First-principles data

compound & space group & system & observed & functional & remark & result \\
\hline
NiAs-type NbS & - & -0.75% uniaxial deformation along [11$\bar{2}$0] & - & r2SCAN meta-GGA & - & density of states within about 0.2 eV of the Fermi level 0.658 states/eV per atom; mean Fermi velocity 5.360 10⁵ m/s; energy relative to the unstrained cell 0.459 meV/atom; uniaxial stress, positive in tension -1.249 GPa \\
CoMn$_2$Ni$_5$ & P3m1 & - & - & MEAM (force field) & - & shear modulus (Hill average) 76.33 GPa; Young's modulus (Hill average) 200.0 GPa; elastic constant C11 293.9 GPa; elastic constant C12 134.8 GPa; elastic constant C13 107.0 GPa; elastic constant C33 296.1 GPa \\
CS$_2$ & Pbcn & at 2 GPa & - & EV93 & doubtful & mean electron effective mass 1.24 m_e \\
GaIr$_2$Mn$_2$SiTi$_2$ & C222 & all spins aligned parallel & - & DFT (PBEsol) & - & net magnetic moment 0.1 μB/atom \\
Re3MoO12 & Pmmm & - & - & DFT (PBEsol) & doubtful: two programs disagree under PBEsol & formation energy -1.7 eV/atom \\
CaCePd2As2 & Pmma & -1.6% uniaxial strain along [001] & - & DFT (PBEsol) & - & longest distance from Pd to its first shell of neighbours 2.486 Å; mean transverse strain 0.674 % \\
V3Re5 & P4/mmm & - & - & r2SCAN meta-GGA & - & volume 14 Å³/atom \\
Al$_5$Ga$_2$P$_7$ & R3m & - & - & DFT (PBEsol) & - & computed band gap 1.3 eV \\
CdS$_2$Se$_3$Zn$_4$ & Imm2 & - & - & r²SCAN0 & - & volume 22 Å³/atom \\
tetragonal HfO$_3$Sr & I4/mcm & - & HfO3Sr (monoclinic): formation enthalpy -1827 kJ/mol, or -3.787 eV/atom & DFT-LDA & - & formation energy -3.7 eV/atom \\
Be$_5$STe$_4$ & Imm2 & - & - & DFT (PBEsol) & - & hole mass (harmonic mean over directions) 0.343 m_e; shear modulus (Hill average) 43.95 GPa; Young's modulus (Hill average) 107.6 GPa; Poisson's ratio (Hill average) 0.224; longitudinal speed of sound in a polycrystal 5.077 km/s \\
AgAuCo$_4$Zr$_6$ & I4/mmm & +0.5% uniaxial deformation along [001] & - & EAM (force field) & - & volume 18 Å³/atom \\
Br$_2$Cs$_2$F$_4$Hf & C2/m & - & - & TM & doubtful: it relaxed to a cell whose proportions differ from the given one's by over 8% & mean electron effective mass 2.10 m_e \\
Al$_3$PtTi$_2$ & P6$_3$/mmc & (0001) biaxial strain, ε = +1% & - & EAM (force field) & - & volume 17 Å³/atom \\
Au$_2$Co$_2$InSb & P$\bar{6}$m2 & - & - & DFT-LDA & - & net magnetic moment 0.1 μB/atom \\
Ti2HfC & P63/mmc & - & - & PET-OMat-S (machine-learned potential) & - & elastic constant C44 31.83 GPa; Poisson's ratio (Hill average) 0.319; longitudinal speed of sound in a polycrystal 4.944 km/s; transverse speed of sound in a polycrystal 2.550 km/s; elastic Debye temperature 341.5 K \\
Ag$_4$HfSc$_3$ & I4/mmm & ordering with I4/mmm symmetry, 42% of pairs unlike & - & r2SCAN meta-GGA & - & formation energy -0.2 eV/atom \\
GaNi$_2$S$_3$ & Cc & - & - & PBEsol+DMFT & - & largest lasting moment of a d shell in the paramagnet 0.354 μB; largest instantaneous moment of a d shell 1.089 μB; mass enhancement of the quasiparticles 1.873 \\
Hf3S5Se & Cm & - & Hf3S5Se (alloy, P-3m1): band gap 1.73 eV (300 K, optical absorption edge) & HLE17 & - & computed smallest direct gap 1.448 eV \\
CaO$_3$Zr & P4/mbm & - & - & mBJ & doubtful & hole mass (harmonic mean over directions) 1.557 m_e \\
BaLi$_2$O$_4$Si & I$\bar{4}$2m & +2% (100) biaxial strain, out-of-plane dimension fixed & - & G0W0+BSE & - & reflectance at 589 nm 7.936 %; refractive index at 589 nm 1.784 \\
AgAl$_5$Co & R3m & - & - & PET-OMat-S (machine-learned potential) & without LO-TO splitting & highest zone-center phonon frequency 352 cm-1 \\
Au3TaTe4 & P-42m & +1% biaxial strain in the (001) plane & - & r2SCAN meta-GGA & - & volume 29 Å³/atom \\
delafossite CuLaO$_2$ & R$\bar{3}$m & (11$\bar{2}$0) biaxial strain, ε = -3% & - & DFT (PBEsol) & - & mean electron effective mass 0.64 m_e \\
As$_4$CdMgSi$_2$ & Aem2 & - & - & PET-MAD-S 1.6 (machine-learned potential) & - & volume 24 Å³/atom \\
Ba$_4$O$_{10}$Zr$_3$ & I4/mmm & - & - & HSE06 hybrid DFT & - & lattice constant a 4.193 Å; lattice constant c 30.16 Å; density 6.156 g/cm³; mean distance to the nearest neighbour 2.256 Å \\
S$_2$Sb$_2$Se & R3m & - & - & r²SCAN+D3(BJ) & - & formation energy -0.3 eV/atom \\
Br$_3$HSn & P6$_3$ & - & - & r²SCAN+D3(BJ) & - & computed band gap 3.6 eV \\
α-O$_3$SiSr & C2/c & +1.2% uniaxial deformation along [010] & - & r2SCAN meta-GGA & - & longest distance from Sr to its first shell of neighbours 2.760 Å; mean transverse strain -0.325 % \\
GaMgZn & I4mm & - & - & r2SCAN meta-GGA & - & volume 18 Å³/atom \\
CsAcSe2 & P63/mmc & - & - & DFT (PBEsol) & - & mean electron effective mass 0.53 m_e \\
CdHgSSe & I-4m2 & - & - & r2SCAN meta-GGA & - & formation energy -0.5 eV/atom \\